Compound & Space group & Case & lab value & Theory & Calculated bandgap energy [eV] \\
\hline
Zn4CdSeTe4 & #160 & +2.4% biaxial strain in the (10-10) plane & - & HISS & 1.38 \\
MnSr2O3 & #12 & - & - & DFT-PBEsol & 0.00 \\
HgLi2SiSe2Te2 & #42 & - & - & hybrid DFT (HSE06) & 1.36 \\
LaYAg2Te4 & P21 & - & - & DFT (LDA) & 0.54 \\
WLiRbO4 & #82 & -2.4% uniaxial strain along [001] & - & hybrid DFT (HSE06) & 6.44 \\
Zn5S2SeTe2 & R3m & +1.5% uniaxial strain along [1-100] & - & GW (G0W0 from PBEsol) & 1.15 \\
zinc-blende CdS & F-43m & +4.5% shear strain between [001] and [110] & unstrained CdS (sphalerite, F-43m): band gap = 2.4 eV & DFT (LDA) & 0.76 \\
CsYSTe & R3m & - & - & r²SCANh & 2.07 \\
ordered Ga0.25Al0.75N & #8 & -0.5% biaxial strain in the (001) plane & Ga0.25Al0.75N (alloy, wurtzite, P63mc): band gap = 5.25 eV (film, 300 K, deep-UV photoluminescence) & DFT (r2SCAN) & 4.17 \\
Na2PbI4 & Cmmm & - & - & WC & 2.77 \\
Sn2HgMgAs4 & #82 & - & - & DFT-PBEsol & 0.00 \\
AlAgS2 & #156 & - & AlAgS2 (I-42d): band gap = 3.13 eV (single crystal, room-temperature gap) & HSE12 & 3.20 \\